{"compound": "MgZnP2C2", "space_group": "Pmm2", "method": "LDA", "remark": "doubtful", "density of states within about 0.2 eV of the Fermi level [states/eV per atom]": 0.242}
{"compound": "SnPb2SiGe4", "space_group": "Amm2", "system": "+1.5% biaxial strain parallel to (010)", "method": "r²SCAN", "lattice constant a [Å]": 4.350, "lattice constant b [Å]": 8.502, "lattice constant c [Å]": 12.45, "density [g/cm³]": 6.141, "mean distance to the nearest neighbour [Å]": 2.575, "shortest distance from Sn to its first shell of neighbours [Å]": 2.639}
{"compound": "SiGe", "space_group": "P3m1", "system": "-0.5% uniaxial deformation along [1-100]", "experiment": "Si0.5Ge0.5 (diamond-type random alloy, Fd-3m): highest zone-centre phonon = 490 cm⁻¹ (film, 300 K, Raman scattering)", "method": "Tersoff (force field)", "remark": "without LO-TO splitting", "highest zone-center phonon [cm-1]": 503}
{"compound": "3C-aluminium nitride", "system": "+0.75% biaxial strain parallel to (111)", "experiment": "unstrained AlN (zincblende, F-43m): band gap = 5.34 eV", "method": "HSE06@PBE", "computed band gap [eV]": 4.6}
{"compound": "GeBi3SbTe7", "space_group": "P3m1", "method": "rev-vdW-DF2", "lattice constant a [Å]": 4.367, "lattice constant c [Å]": 23.90, "density [g/cm³]": 7.211, "mean distance to the nearest neighbour [Å]": 3.071}
{"compound": "Ag2TaNbO6", "space_group": "R3", "method": "GGA-PBEsol", "electron effective mass [m_e]": 0.60}
{"compound": "Cu3Au-type La3In", "method": "GGA-PBEsol", "density of states within about 0.2 eV of the Fermi level [states/eV per atom]": 1.464, "mean Fermi velocity [10⁵ m/s]": 2.859}
{"compound": "Ti2NbVO8", "space_group": "Pmmm", "system": "-1% biaxial strain parallel to (100)", "method": "GGA-PBEsol", "lattice constant a [Å]": 2.970, "lattice constant b [Å]": 6.467, "lattice constant c [Å]": 6.530, "density [g/cm³]": 4.866, "mean distance to the nearest neighbour [Å]": 1.958, "shortest distance from O to its first shell of neighbours [Å]": 1.952}
{"compound": "La2YLuO6", "space_group": "P3m1", "system": "+1.5% uniaxial strain along [11-20]", "method": "GGA-PBE", "remark": "doubtful", "hole mass (harmonic mean over directions) [m_e]": 3.342}
{"compound": "Y2In2AlN5", "space_group": "R-3m", "method": "MACE-MPA-0+D3(BJ) (machine-learned potential)", "volume [Å³/atom]": 12}
{"compound": "Sn4S5Se3", "space_group": "Cm", "method": "LDA", "remark": "doubtful", "hole mass (harmonic mean over directions) [m_e]": 0.624}
{"compound": "Pb2SnHfO6", "space_group": "R3m", "method": "MACE-MPA-0 (machine-learned potential)", "formation energy [eV/atom]": -2.1}
{"compound": "La2Se2HI", "space_group": "Pmm2", "system": "+2% biaxial strain parallel to (100)", "method": "GGA-PBEsol", "volume [Å³/atom]": 27}
{"compound": "B2NP", "space_group": "R3m", "method": "SevenNet-0 (machine-learned potential)", "elastic constant C44 [GPa]": 87.24, "Poisson's ratio (Hill average)": 0.358, "Vickers hardness (empirical estimate) [GPa]": 11.75, "longitudinal speed of sound in a polycrystal [km/s]": 10.56, "transverse speed of sound in a polycrystal [km/s]": 4.958, "elastic Debye temperature [K]": 806.8}
{"compound": "La2AgInSb4", "space_group": "P-4m2", "method": "PET-MAD-S 1.6 (machine-learned potential)", "volume [Å³/atom]": 28}
{"compound": "GeSi7", "space_group": "P-4m2", "system": "-3% biaxial strain parallel to (001)", "method": "GGA-PBE", "lowest optical phonon at the zone centre (negative if imaginary) [cm⁻¹]": 97.85}